Simulation summary

Formula	Space group	Case	observed	Functional	Result
LiGaAl	P6_3/mmc	-	-	PET-OMAD-S (machine-learned potential)	heat of formation -0.2 eV atom⁻¹
ordered Sc0.5In0.5N	P-4m2	-	-	PET-OMAD-S (machine-learned potential)	heat of formation -0.9 eV atom⁻¹
MgSiNi3	Pm-3m	-	-	DFT (LDA)	lowest ω_opt(Γ) (< 0 if imaginary) -165.4 cm^-1
B2AsSb	R3m	uniaxial strain ε = -3% along [0001]	-	DFT-PBEsol	hole conductivity effective mass (directional harmonic mean) 0.223 m_e; Voigt–Reuss–Hill shear modulus 103.7 GPa; Young's modulus E in the Hill approximation 245.8 GPa; elastic modulus C11 266.1 GPa; elastic modulus C12 55.92 GPa
fcc iridium	Fm-3m	biaxially strained by +3% in the (001) plane, cell otherwise fixed	-	optB86b-vdW	ρλ perpendicular to the c-axis 3.763 10⁻¹⁶ Ω m²; ρ_0λ along c 4.035 10⁻¹⁶ Ω m²; E_strained − E_unstrained 61.98 meV/atom; average in-plane stress (tensile positive) 21.36 GPa
cubic strontium fluoride	Fm-3m	at p = 3 GPa	-	GW (G₀W₀@PBE)	calculated direct band gap 10.54 eV
Ti2Ag	I4/mmm	+3% biaxial strain in the (001) plane	-	DFT-PBEsol	ρ(300 K) 20 micro-ohm cm
CsCdBr3 (cesium cadmium bromide)	P6_3/mmc	-	optical gap 4.1 eV (experimental value quoted from earlier work)	DFT-PBEsol	calculated band gap 2.8 eV